Simulation summary

Compound; Space group; measured; Functional; Isotropically averaged Drude plasma energy [eV]; ρ × λ (directional average) [10⁻¹⁶ Ω m²]
Pd (palladium); Fm3̄m, #225; plasma energy = 5.46 eV (Drude fit by eye to infrared optical constants); DFT (PBEsol); 7.090; 4.269